chalcopyrite CuGaSe2
functional: GGA-PBEsol
average volume per atom: 21.5 Å3/atom
experiment: volume = 21.76 Å³/atom (293 K, diffraction)

β-TiCl3 [P63/mcm], neutral Cl interstitial, calculated in a cell of 24 atoms
functional: DFT-LDA
remark: doubtful
DOS within ~0.4 eV of E_F: 0.348 states/eV per atom
total magnetic moment per cell: 0.000 Bohr magnetons

Hg5SSe4 [R3m]
functional: PET-MAD-S 1.6 (machine-learned potential)
lowest zone-center optical phonon frequency (negative if imaginary): 16.55 cm^-1

Cd2SeS [P-4m2]
functional: MACE-MPA-0 (machine-learned potential)
average volume per atom: 28.2 Å3/atom

rocksalt SrSe [Fm-3m], (110) facet, 8.8 Å thick
functional: SevenNet-l3i5 (machine-learned potential)
specific surface energy: 0.68 J/m2

PtCuSn2, slab model of the (10-10) surface, ca. 11 Å thick, outermost tin exchanged for lead
functional: DFT-LDA
DOS within ~0.2 eV of E_F: 0.466 states/eV per atom

NiO [Fm-3m], (001) facet, 6.3 Å thick
functional: RPBE
remark: not the ground state
work function Φ: 3.95 eV
experiment: NiO (Fm-3m): work function = 4.87 eV (Richardson constant A = 9.1e-2 A/cm2/K2, thermionic emission)

WMo3S3Se5 [P3m1], Cl-on-S substitution (site 3 of 3), 1 of 9 replaced
functional: r2SCAN+D3(BJ)
calculated E_LUMO − E_HOMO: 0.000 eV